formula & symmetry & system & theory & remark & result & measured \\
\hline
Li₃Mg₃Ag₂ & Amm2, #38 & - & PET-OMat-S (machine-learned potential) & - & incompressibility 34 GPa & - \\
La2RuVO6 & P4/mmm & - & vdW-DF-cx & - & average DOS within approximately ±0.2 eV of the Fermi level 0.488 states/eV per atom; spin polarization near the Fermi level 58.78 %; largest atomic spin magnetic moment 1.138 μB & - \\
BaSr₂Ru₃O₉ & P4/mmm, #123 & - & PBE & - & average volume per atom 12.7 Å3/atom & - \\
Hf₃Nb₃CN₅ & P2/m, #10 & - & PET-MAD-S 1.6 (machine-learned potential) & - & incompressibility 232 GPa & - \\
ordered AlP₀.₅As₀.₅ & R3m, #160 & - & vdW-DF-cx & - & electron effective mass m* 0.32 mₑ & - \\
TiCo₂Hg & Fm-3m, #225 & - & PET-OMat-S (machine-learned potential) & - & isotropic aggregate V_P 4.390 km s⁻¹; polycrystalline shear wave velocity 1.939 km s⁻¹; θ_D from elastic constants 270.4 K & - \\
TaVN₂ & P4/mmm, #123 & - & PBEsol & - & theoretical density 11.24 g/cm3; mean nearest-neighbour (NN) spacing 2.121 Å; cell parameter a 3.009 Å; unit-cell parameter c 4.242 Å; mean distance between the tantalum site and the 6 closest atoms 2.125 Å & - \\
Sr₂HfZrO₆ & P4/mmm, #123 & - & PBEsol & - & Voigt–Reuss–Hill shear modulus 99.87 GPa; aggregate Young's modulus Y (VRH) 250.6 GPa; elastic constant C11 359.3 GPa; elastic constant C12 75.79 GPa; elastic constant C13 75.81 GPa & - \\
InGaAsP & Pmm2 & - & PBEsol & - & incompressibility 68 GPa & - \\
L10 FePd & - & - & PBEsol & - & average DOS within approximately ±0.2 eV of the Fermi level 0.626 states/eV per atom; spin polarization near the Fermi level -57.01 %; Voigt–Reuss–Hill shear modulus 91.73 GPa; aggregate Young's modulus Y (VRH) 238.1 GPa; largest atomic spin magnetic moment 2.904 μB; total energy with respect to the CuPt structure type -77.28 meV per atom & ordered moment 3.01 μB (for Fe, extrapolated from room temperature to 0 K, by neutron diffraction) \\
BaZrNi10 & P6/mmm & -1% biaxial strain in the (0001) plane & PBE & - & total magnetic moment per atom 0.26 μ_B/atom & - \\
ordered GeS₀.₃₇₅Se₀.₆₂₅ & C2/m, #12 & - & r2SCAN & - & smallest first-neighbour distance of germanium 2.717 Å; d_max from Ge to its first coordination shell 2.808 Å & - \\
Tl₂FeGaF₇ & Imma, #74 & - & PBE+U & - & total magnetic moment per atom 0.36 μ_B/atom & - \\
ordered Mg₀.₅Zn₀.₅O & P3m1, #156 & - & GW (G₀W₀@PBE) & - & computed lowest direct bandgap 3.452 eV & Mg0.5Zn0.5O (alloy, P63mc): band gap 4.5 eV (film) \\
ordered Sc₀.₅In₀.₅N & R-3m, #166 & - & PBE0 & - & computed band-gap energy 3.82 eV & - \\
ordered In₀.₅Al₀.₅N & Cm, #8 & +2.4% uniaxial deformation along [010] & r2SCAN & - & cell parameter a 12.12 Å; unit-cell parameter b 3.385 Å; unit-cell parameter c 7.868 Å; theoretical density 5.432 g/cm3; mean nearest-neighbour (NN) spacing 1.959 Å; smallest first-neighbour distance of aluminum 1.874 Å & - \\
ordered Hf₀.₂₅Zr₀.₇₅O₂ & P-4m2, #115 & - & vdW-DF-cx & - & electron effective mass m* 0.85 mₑ & - \\
NaCl-type NaBr & - & - & LDA+SOC & - & computed lowest direct bandgap 3.672 eV & band gap 7.7 eV (single crystal) \\
Hf₃SiGe₂O₁₂ & P2, #3 & - & MACE-MPA-0 (machine-learned potential) & without LO-TO splitting & ω_max(Γ) 962 cm⁻¹ & - \\
Pt₃In₅Al & P3m1, #156 & - & PBEsol & - & cell parameter a 4.415 Å; unit-cell parameter c 11.13 Å; theoretical density 10.48 g/cm3; mean nearest-neighbour (NN) spacing 2.694 Å; smallest first-neighbour distance of aluminum 2.632 Å; d_max from Al to its first coordination shell 2.688 Å & - \\
Fe₂CoNi & P4/mmm, #123 & lattice fixed to that of Fe₂CoPd & PBEsol & without LO-TO splitting & ω_max(Γ) 254 cm⁻¹ & - \\
Ir₂Co₃ & Immm, #71 & (001)-plane biaxial strain: -2.25% & CHGNet 0.3.0 (machine-learned potential) & - & average volume per atom 12.1 Å3/atom & - \\
ordered Sc₀.₈In₀.₂N & Immm, #71 & +1.2% uniaxial deformation along [001] & PBE0 & - & computed band-gap energy 2.31 eV & - \\
PbSiAs₂ & R3m, #160 & (0001)-plane biaxial strain: -1.5% & PBE+D3(BJ) & - & average volume per atom 27.5 Å3/atom & - \\